Pd2HgSe3 (P-3m1): calculated and measured properties

Lattice constant a. In the lab it is 7.31 Å (powder diffraction). Calculations give 7.473 Å with DFT (PBE).

Lattice constant c. Measurements give 5.283 Å (powder diffraction). Calculations give 5.422 Å with DFT (PBE).